rhombohedral Mo3N4 (R-3m, #166); r2SCAN meta-GGA; net magnetic moment μ: 0.00 μB/atom
FeSi7H6 (P-43m), Mn on Fe's site; r²SCAN, against HSE06's band edges; acceptor ionization energy ΔEA from the valence band edge: 0.33 eV; deepest defect level measured from the nearest band edge: 0.33 eV; E_peak of the acceptor emission: 0.86 eV; classical barrier for nonradiative carrier capture: 0.46 eV
tetragonal SrAgSF (P4/nmm, #129); r²SCAN+rVV10; mean atomic volume: 18.5 Å³/atom
orthorhombic ScCu14Al(010) surface (Pmm2, #25); r2SCAN meta-GGA (remark: on the ScCu7 side of (010), with the saddle 0.23 eV below the gas); r2SCAN NH3(g) dissociative chemisorption barrier: 0.00 eV
orthorhombic Li7BiSe2 (Immm, #71); r2SCAN meta-GGA; enthalpy of formation: -1.02 eV/atom
rhombohedral Sc2Ti12W4B4C17 (R-3m, #166); r2SCAN meta-GGA; mean atomic volume: 10.1 Å³/atom
triclinic TlTaF8 (P-1, #2); HSE06 hybrid DFT; calculated VBM–CBM gap: 4.37 eV
tetragonal CdS (P4_2/mnm, #136); G₀W₀@r²SCAN (with r²SCAN's spin-orbit coupling added); smallest direct bandgap in single-shot GW (G₀W₀) with spin–orbit effects: 2.54 eV; calculated energy of the minimum direct gap above Eg in G₀W₀ with SO coupling: 0.00 eV
rhombohedral WNi8Sb (R-3m, #166); r2SCAN meta-GGA; mean atomic volume: 11.8 Å³/atom
cubic Mn2Au3 (P4_132, #213); r2SCAN meta-GGA; net magnetic moment μ: 0.00 μB/atom
orthorhombic perovskite RbNbO3; r2SCAN meta-GGA; mean atomic volume: 13.8 Å³/atom [measured: volume = 13.63 Å³/atom (300 K, diffraction)]
monoclinic Pb2BeSi2O7 (C2/c, #15); HSE06 hybrid DFT; calculated direct gap Eg^dir: 4.57 eV